Calculated properties

When cubic perovskite TlMnF3 (-2% uniaxial deformation along [001]) is calculated with LDA+U, the highest spin magnetic moment among all atomic sites is 4.511 Bohr magnetons. In the lab, unstrained TlMnF3 (Pm-3m) shows an ordered moment of 4.9 μB (for Mn, neutron powder diffraction). We ran EV93 on La6IrO12 (R-3) and found that its highest spin magnetic moment among all atomic sites is 1.615 Bohr magnetons. When NiO (I4/mmm) (↑↑↓) is calculated with PBEsol+U+SOC, the highest spin magnetic moment among all atomic sites is 1.764 Bohr magnetons and the highest atom-resolved orbital moment m_L in absolute value is 0.173 Bohr magnetons. Experimentally, NiO (rock salt, Fm-3m) has an ordered moment of 2 μB (for Ni). We ran HSE on ScNiNO (Pmmm) and found that its highest spin magnetic moment among all atomic sites is 1.602 Bohr magnetons. We ran GGA-PBEsol on Ag2CoSnS4 (I-4) (+1% biaxial (001) strain at constant perpendicular cell length) and found that its highest spin magnetic moment among all atomic sites is 1.940 Bohr magnetons, its strain-induced change in total energy is 1.922 meV atom⁻¹ and its mean in-plane normal stress in the tension-positive convention is 1.403 GPa. When OsHBr2Cl4 (C2/m) (-2% equibiaxial strain in (100)) is calculated with rev-vdW-DF2, the highest spin magnetic moment among all atomic sites is 1.827 Bohr magnetons, the strain-induced change in total energy is 2.664 meV atom⁻¹ and the mean in-plane normal stress in the tension-positive convention is -0.773 GPa. We ran sX-LDA on LaCuF6 (R-3) and found that its highest spin magnetic moment among all atomic sites is 1.385 Bohr magnetons. We ran HSE on CaCrF6 (R-3) (remark: doubtful: it relaxed to a cell whose proportions differ from the given one's by over 8%) and found that its highest spin magnetic moment among all atomic sites is 1.730 Bohr magnetons. We ran SCAN on RuAgF6 (R-3) (+1.2% uniaxial deformation along [0001]) (remark: doubtful: the run may have ended in a false, metastable or unconverged electronic or spin state) and found that its highest spin magnetic moment among all atomic sites is 0.370 Bohr magnetons. When MgCdCoAs2O8 (P1) (+0.8% biaxial strain in the (001) plane) is calculated with r2SCANh, the highest spin magnetic moment among all atomic sites is 2.734 Bohr magnetons. When TlNiAlF6 (P312) (+3.6% biaxial (0001) strain at constant perpendicular cell length) is calculated with r²SCAN, the highest spin magnetic moment among all atomic sites is 1.770 Bohr magnetons, the strain-induced change in total energy is 14.77 meV atom⁻¹ and the mean in-plane normal stress in the tension-positive convention is 4.620 GPa. We ran revPBE0 on Mg2Mn2S3Se (C2/m) and found that its highest spin magnetic moment among all atomic sites is 4.443 Bohr magnetons. We ran HSE on Sr2CoB2O6 (C2/m) (+3% biaxial strain in the (001) plane, other dimensions held) and found that its highest spin magnetic moment among all atomic sites is 2.751 Bohr magnetons. We ran HISS on Cd2FeHgTe4 (Pmm2) (+1.5% uniaxial deformation along [010]) and found that its highest spin magnetic moment among all atomic sites is 3.691 Bohr magnetons, its strain-induced change in total energy is 1.098 meV atom⁻¹ and its σ (uniaxial, tension positive) is 0.694 GPa. When Hg2CrAl3O8 (R-3m) is calculated with M06-SX, the highest spin magnetic moment among all atomic sites is 3.026 Bohr magnetons. We ran rev-vdW-DF2 on FeS6F2 (P-1) (FM) and found that its highest spin magnetic moment among all atomic sites is 3.501 Bohr magnetons. When C10H24Cu2N4O8 (P-1) (at 2 GPa) is calculated with DFT-LDA (remark: not the ground state), the highest spin magnetic moment among all atomic sites is 0.000 Bohr magnetons. We ran HSE on NiAlCl6 (C2/m) (+3% equibiaxial strain in (100)) and found that its highest spin magnetic moment among all atomic sites is 1.026 Bohr magnetons. We ran r²SCAN on Cr2AgS4 (Fd-3m) (AFM ↑↑↓↓) and found that its highest spin magnetic moment among all atomic sites is 2.685 Bohr magnetons and its ΔE relative to the FM-initialised state is 123.8 meV per Cr atom. When FeCoF6 (R-3) is calculated with r²SCAN, the highest spin magnetic moment among all atomic sites is 4.080 Bohr magnetons. When CmO2 (Fm-3m) is calculated with HSE03, the highest spin magnetic moment among all atomic sites is 6.081 Bohr magnetons. When Ag2MnSeO6 (R3) (parallel spin configuration) is calculated with BLYP, the highest spin magnetic moment among all atomic sites is 2.459 Bohr magnetons. When Rb2RuF6 (P-3m1) is calculated with HSEsol, the highest spin magnetic moment among all atomic sites is 1.647 Bohr magnetons. We ran HSE on CaIrO3-type Fe2O3 (+2.4% equibiaxial strain in (010)) and found that its highest spin magnetic moment among all atomic sites is 4.225 Bohr magnetons. Measurements on unstrained Fe2O3 (α, corundum, R-3c) find an ordered moment of 5 μB (for Fe). We ran vdW-DF2 on Ba6Ni5O15 (R32) and found that its highest spin magnetic moment among all atomic sites is 1.481 Bohr magnetons. When Mn2HfTeO8 (Cmmm) (AFM, alternating (001) planes) is calculated with GGA-PBEsol, the highest spin magnetic moment among all atomic sites is 3.424 Bohr magnetons. When C6H18Cr2N12 (R-3) (-0.8% uniaxial strain along [1-100]) is calculated with r2SCAN0, the highest spin magnetic moment among all atomic sites is 2.740 Bohr magnetons. We ran PBEsol0 on FeGaI6 (Cm) (0.5 GPa) and found that its highest spin magnetic moment among all atomic sites is 3.818 Bohr magnetons. When VZrS2Se2 (P-3m1) is calculated with HSE, the highest spin magnetic moment among all atomic sites is 1.374 Bohr magnetons. When SrFeBi2O6 (R3) (+3% uniaxial deformation along [0001]) is calculated with HSE, the highest spin magnetic moment among all atomic sites is 4.183 Bohr magnetons. When Sr2CrNbO6 (C2/m) (spins alternating (110) planes) is calculated with HSE, the highest spin magnetic moment among all atomic sites is 2.773 Bohr magnetons. We ran GGA-PBEsol on U4Te3O4 (I4/mmm) (+4.5% uniaxial deformation along [001]) and found that its highest spin magnetic moment among all atomic sites is 1.896 Bohr magnetons, its strain-induced change in total energy is 3.947 meV atom⁻¹ and its σ (uniaxial, tension positive) is 0.913 GPa.